We ran r2SCAN meta-GGA on Cr2CsF6 [Imma] and found that its mass density is 4.06 g cm⁻³, its E_coh per atom is 4.47 eV per atom and its Fermi-level density of states is 0.32 per eV per atom.

We ran r²SCAN+D4 on CCl2NP [P2_1/m] and found that its magnetization M is 0.0 μB per atom.

We ran r2SCAN meta-GGA on EuFe2Ge2 [I4/mmm] and found that its rigidity modulus is 40 GPa and its Young modulus is 103 GPa.

When 1T-ZrSe2 [P-3m1] is calculated with diffusion Monte Carlo on cohesion (with LDA's fixed nodes, against r²SCAN), the change in cohesive energy on going from DFT to diffusion QMC is 0.13 eV per atom.

When RbAg3Te2 [C2/m] is calculated with r2SCAN meta-GGA, the V/N is 29 Å3/atom. Experimentally, it has a volume of 28.47 Å³/atom (diffraction).

When F12Gd2Li3Tl3 [P1] is calculated with r²SCAN+rVV10, the mass density is 6.35 g cm⁻³, the decomposition energy ΔEd (compound minus competing phases) is 117 meV per atom and the E_coh per atom is 4.76 eV per atom.

When cubic BaF2 is calculated with HSE06 hybrid DFT, the calculated electronic band gap is 8.8 eV. Experiment gives it a band gap of 10.5 eV.

When AlLuPt [P-62m] is calculated with GGA-PBE, the mass density is 11.49 g cm⁻³, the decomposition energy ΔEd (compound minus competing phases) is 27 meV per atom, the E_coh per atom is 5.50 eV per atom and the Fermi-level density of states is 0.61 per eV per atom.

We ran r2SCAN meta-GGA on ilmenite-type BiNaO3 and found that its V/N is 14 Å3/atom. Experimentally, it has a volume of 14.30 Å³/atom (diffraction).

When Li4O12Pt5 [P-1] is calculated with r2SCAN meta-GGA, the E_f is -1.1 eV per atom.

We ran GGA-PBE on Nb3Sb2Te5 [I-43m] and found that its V/N is 24 Å3/atom.

When ScZr2 [I4/mmm] is calculated with GGA-PBE, the V/N is 23 Å3/atom.

We ran r2SCAN meta-GGA on I4InK [I222] and found that its magnetization M is 0.0 μB per atom.

We ran r2SCAN meta-GGA on LiMoSTe [F-43m] and found that its V/N is 19 Å3/atom.

We ran GGA-PBEsol on Hf3Te2Ti [C2/m] and found that its magnetization M is 0.0 μB per atom.

When CsPd3TlPb4 [P6/mmm] is calculated with r2SCAN meta-GGA, the magnetization M is 0.0 μB per atom.

We ran r²SCAN+rVV10 on CrLaSe3 [Pnma] and found that its magnetization M is 0.0 μB per atom.

We ran r²SCAN+rVV10 on RbCr2AsTe2 [P-6m2] and found that its E_f is -0.6 eV per atom.

When O4TaTc [P-1] is calculated with r2SCAN meta-GGA (remark: the magnetic order is undecided), the magnetization M is 0.2 μB per atom.

When CuBeS2 [P-4m2] is calculated with r²SCAN+rVV10, the magnetization M is 0.0 μB per atom.

When AgCl3Cs [I4/mcm] is calculated with r2SCAN meta-GGA, the E_f is -1.3 eV per atom.

We ran r2SCAN meta-GGA on B6O11Si [C2] and found that its ε∞ (r2SCAN) is 1.61.

We ran r2SCAN meta-GGA on Cr2N4W [Fd-3m] and found that its mass density is 7.77 g cm⁻³, its decomposition energy ΔEd (compound minus competing phases) is 6 meV per atom and its E_coh per atom is 5.56 eV per atom.

When rock-salt SeZn is calculated with r2SCAN meta-GGA, the V/N is 19 Å3/atom. As measured, SeZn (F-43m) has a volume of 22.76 Å³/atom (diffraction).